Calculated properties

TaWCo4 (P-3m1) by DFT-PBE => formation energy from the elements -0.11 eV atom⁻¹
ordered Si0.5Ge0.5 (Amm2) by DFT (LDA) (remark: without LO-TO splitting) => highest phonon wavenumber at q = 0 (without LO–TO splitting) 480 cm^-1 [lab value: Si0.5Ge0.5 (diamond-type random alloy, Fd-3m): highest zone-centre phonon = 490 cm⁻¹ (film, 300 K, Raman scattering)]
Bi2S3 (R-3m) by optB88-vdW => theoretical energy band gap 0.62 eV [lab value: Bi2S3 (Pnma): band gap = 1.3 eV (298 K)]
tetragonal perovskite LiLaTi2O6 by SevenNet-l3i5 (machine-learned potential) => V/N 11.9 Å^3/atom
In6PAs4Sb (P3m1), +1.2% uniaxial strain along [0001] by DFT-PBE => average Poisson strain -0.261 %
Mg2HfGeO6 (R3) by DFT-PBE (remark: doubtful) => hole conductivity effective mass (directional harmonic mean) 1.753 mₑ
CdI2-type MgCl2, +1.5% biaxial strain in the (0001) plane, other dimensions held by PBEsol+D3(BJ) => electron effective mass 0.36 mₑ
TiInN2 (P4/mmm) by RPBE => Debye temperature from elastic constants 536.6 K
hexagonal La2O3, -1% biaxial strain in the (0001) plane by WC (remark: doubtful) => hole conductivity effective mass (directional harmonic mean) 1.643 mₑ
H2CdO2 (P-3m1), +0.5% biaxial strain in the (0001) plane by GW (G0W0 from PBE) => theoretical energy band gap 3.47 eV [lab value: H2CdO2 (P-3m1): band gap = 4.45 eV (nanostructure, 40 nm, optical absorption)]
LiTaS3 (R3c) by DFT-r2SCAN => lowest zone-centre optic mode frequency (negative when imaginary) 62.71 cm^-1
ordered AlP0.5As0.5 (R3m) by DFT-HSE06 => theoretical direct gap Eg,dir 2.923 eV
AgFeO2 (C2/m) by DFT-PBEsol => calculated density 7.330 g cm⁻³, average nearest-neighbor distance ⟨dNN⟩ 2.087 Å, unit-cell parameter a 4.925 Å, lattice parameter b 2.739 Å, unit-cell edge length c 6.845 Å, conventional unit-cell parameter β 106.2 deg [lab value: AgFeO2 (delafossite, R-3m): density = 6.39 g/cm³ (single crystal, Berman balance in toluene)]
β-Nb2N by DFT-PBEsol => V/N 13.2 Å^3/atom
ordered GaTe0.5Se0.5, sheet, +1% uniaxial strain in its plane, at right angles to a shortest lattice vector by DFT-PBEsol => energy relative to the unstrained structure 0.557 meV/atom, uniaxial membrane stress (negative in compression) 0.623 N/m
GaBP2 (P-4m2), on the lattice of InBP2 by DFT-HSE06 => theoretical energy band gap 0.91 eV
PdAgCuBi (P3m1) by DFT-PBEsol => calculated density 11.02 g cm⁻³, average nearest-neighbor distance ⟨dNN⟩ 2.698 Å, unit-cell parameter a 3.223 Å, unit-cell edge length c 8.154 Å, average Bi-site bond length (12 nearest neighbors) 3.030 Å
SnPtS2Se2 (P3m1) by PBE+D3(BJ) => V/N 21.4 Å^3/atom
LiCuS (P63/mmc), +2% biaxial strain in the (0001) plane by LDA (VWN) => hole conductivity effective mass (directional harmonic mean) 0.247 mₑ
VTaO4 (P2_1) by MACE-MPA-0 (machine-learned potential) (remark: without LO-TO splitting) => highest phonon wavenumber at q = 0 (without LO–TO splitting) 752 cm^-1
AgSe2NbO7 (Cmcm) by DFT-HSE06 => theoretical direct gap Eg,dir 2.780 eV [lab value: band gap = 3.12 eV (powder, 295 K, diffuse reflectance)]
Nb2WCrN4 (Fmm2) by DFT-PBEsol => V/N 9.9 Å^3/atom
Cd3SSeTe (Imm2) by DFT-r2SCAN => formation energy from the elements -0.68 eV atom⁻¹
GaAlNP (Pmm2), +1% biaxial strain in the (001) plane by DFT-PBE => V/N 15.7 Å^3/atom